Simulation summary

AuCdSb [F4̄3m], +2.4% uniaxial strain along [001] by PET-OMat-S (machine-learned potential) => energy relative to the unstrained structure 0.523 meV/atom, axial stress under uniaxial loading (tensile positive) 0.263 GPa
Bi5Sb3Te12 [Pm] by r2SCAN => calculated direct gap Eg,dir 0.867 eV
SrCo₂ [Fd3̄m] by LDA => B0 89 GPa
ordered Ba₀.₅Sr₀.₅ZrO₃ [I4̄2m] by r2SCAN => E_f -3.58 eV atom⁻¹
vanadium dioxide [Fm3̄m] by r2SCAN => B0 274 GPa; vs experimental value: VO2 (monoclinic M1, P21/c): bulk modulus = 213 GPa (300 K, high-pressure powder XRD)
ordered Mg₀.₂Cd₀.₄Zn₀.₄Te [Imm2], -1% biaxial strain in the (001) plane by LDA => directionally averaged hole effective mass (harmonic mean) 0.203 m_0
ordered Ta₀.₅Nb₀.₅P [Pmm2], -1% biaxial strain in the (001) plane by PET-OMAD-S (machine-learned potential) => volume 15.4 A^3/atom
Sn₃SeTe₂ [P3̄m1], at 1 GPa by HSE06 => calculated electronic band gap 0.00 eV
AuHgSn₈ [C222], +0.8% uniaxial strain along [100] by PBE => volume 27.4 A^3/atom
ordered Hf₀.₅Zr₀.₅O₂ [P4̄m2], +2% biaxial strain in the (001) plane by mBJ+SOC => calculated direct gap Eg,dir 5.081 eV
ZrSiC₂ [P6₃mc] by MACE-MPA-0 (machine-learned potential) (remark: without LO-TO splitting) => highest optical phonon frequency at Γ 659 cm⁻¹
Li₆CTe [P6̄m2] by PET-OMat-S (machine-learned potential) => volume 15.5 A^3/atom
ordered Ge₀.₅Sn₀.₅V₂C₂ [P3m1] by PBEsol => E_f 0.25 eV atom⁻¹
CaSO4 [F-43m] by RPBE => volume 26.6 A^3/atom; vs experimental value: CaSO4 (Cmcm): volume = 12.73 Å³/atom (diffraction)
arsenic(III) iodide [R3̄], at 1 GPa by r2SCAN+D3(BJ) => volume 35.3 A^3/atom; vs experimental value: AsI3 (R-3) at ambient pressure: volume = 40.19 Å³/atom (diffraction)
GeC [Cm] by GFN1-xTB (tight binding) => volume 12.7 A^3/atom